Simulation summary

With LDA (VWN), we obtain for CuPt-ordered GaP0.5As0.5 ((0001) in-plane biaxial strain of +2%) a computed band gap of 0.54 eV. Experiment gives unstrained GaP0.5As0.5 (alloy, F-43m) a band gap of 2.05 eV. With TPSS, we obtain for L12 Ag3Mg ((001) in-plane biaxial strain of +0.5%) a computed band gap of 0.00 eV. With PBEsol+D3(BJ), we obtain for AlBaGa [P-6m2] a computed band gap of 0.00 eV. With HSE, we obtain for Ba2O6SnZr [P4/mmm] a computed band gap of 3.43 eV. Measurements on BaZr0.5Sn0.5O3 (alloy, Pm-3m) find a band gap of 4.2 eV (UV-vis diffuse reflectance at room temperature). Calculations on ordered Sc0.375In0.25Al0.375N [Cm] with B3LYP yield a computed band gap of 3.48 eV. With HSE06@PBE, we obtain for Ga2Ge2O5 [P-3m1] a computed band gap of 1.36 eV. Calculations on BrMoTe4 [P-1] (at 4 GPa) with r2SCAN+D3(BJ) yield a computed band gap of 0.68 eV. With HSE, we obtain for BiNbO6Pb2 [P4/mmm] a computed band gap of 0.00 eV.